Simulation summary

compound & symmetry & functional & remark & theoretical band gap [eV] & observed \\
\hline
monoclinic Cu$_2$TiF$_8$ & C2/m, monoclinic & DFT-HSE06 & - & 4.9 & - \\
monoclinic C$_{18}$H$_{10}$S$_2$ & P2$_1$/c, monoclinic & DFT-HSE06 & - & 2.6 & - \\
monoclinic Li$_3$CeTh$_2$Te$_6$ & C2/m, monoclinic & DFT-HSE06 & - & 0.0 & - \\
rhombohedral Na$_4$Y$_3$NpS$_8$ & R$\bar{3}$m, rhombohedral & DFT-HSE06 & - & 1.9 & - \\
orthorhombic RbGe$_2$N$_3$ & Cmc2$_1$, orthorhombic & DFT-r2SCAN & - & 1.8 & - \\
monoclinic C$_5$H$_3$AgBrNO$_3$S & C2/c, monoclinic & DFT-HSE06 & - & 3.8 & - \\
trigonal KMnInF$_6$ & P$\bar{3}$1c, trigonal & DFT-HSE06 & - & 4.3 & - \\
trigonal CsGaNpBr$_6$ & P312, trigonal & DFT-HSE06 & - & 2.0 & - \\
perovskite DyCrO$_3$ & - & DFT-HSE06 & 4f levels left out & 4.4 & band gap = 3.28 eV (powder, UV-Vis diffuse reflectance) \\
tetragonal La$_2$MgTe$_4$ & I$\bar{4}$2d, tetragonal & DFT-HSE06 & - & 1.6 & - \\
CaBiRhO6 & P-31c & DFT-HSE06 & - & 0.7 & - \\
orthorhombic TaCoGe & Pnma, orthorhombic & DFT-r2SCAN & - & 0.0 & - \\
Na3Sc2MoO6 & C2/m & DFT-HSE06 & - & 3.1 & - \\
trigonal ErAcNpO$_6$ & P$\bar{3}$1c, trigonal & DFT-HSE06 & 4f levels left out & 3.9 & - \\
monoclinic NaLi$_2$NpO$_4$ & Cm, monoclinic & DFT-HSE06 & - & 3.1 & - \\
Rb5InBr6 & C2/m & r2SCAN+rVV10 & - & 3.9 & - \\
YAuTe2 & Amm2 & DFT-HSE06 & - & 0.0 & - \\
Pd2SI2 & I41/amd & DFT-HSE06 & - & 1.5 & - \\
Nb(S2)(P2S6) & Cmce & DFT-HSE06 & - & 2.2 & - \\
BaCa3Si10O6N12 & P1 & DFT-HSE06 & - & 4.6 & - \\
ULi$_{2}$Br$_{6}$ & C2/m & DFT-HSE06 & - & 3.0 & - \\
Sn5TeSe4 & C2/m & r2SCAN+rVV10 & - & 0.0 & SnSe0.8Te0.2 (alloy, Pnma): optical gap = 0.6 eV (298 K, Te content approximately 20%, near solubility limit) \\
hexagonal BaSn$_3$O$_4$ & P$\bar{6}$2c, hexagonal & DFT-HSE06 & - & 2.6 & - \\
triclinic BaAg$_2$VSe$_3$S & P1, triclinic & DFT-HSE06 & - & 0.1 & - \\
trigonal Nb$_3$SBr$_7$ & P3m1, trigonal & DFT-HSE06 & - & 1.6 & - \\
tetragonal Ba$_2$HI$_2$Cl & P$\bar{4}$m2, tetragonal & DFT-HSE06 & - & 3.9 & - \\
monoclinic Rb$_3$UPu$_2$S$_6$ & C2/m, monoclinic & DFT-HSE06 & - & 0.8 & - \\
NiRh2Al4 & R-3m & DFT-r2SCAN & - & 0.0 & - \\
monoclinic SrNi$_2$S$_4$ & P2$_1$/m, monoclinic & DFT-HSE06 & - & 1.9 & - \\
monoclinic Mn(VO)$_2$(PO$_4$)$_2$ & P2$_1$/c, monoclinic & DFT-HSE06 & - & 3.1 & - \\
Sr4Ta3VO12 & Im-3m & DFT-HSE06 & - & 0.0 & - \\
orthorhombic NaMg$_2$(SeO$_3$)$_2$(OH) & Pnma, orthorhombic & DFT-r2SCAN & - & 5.1 & - \\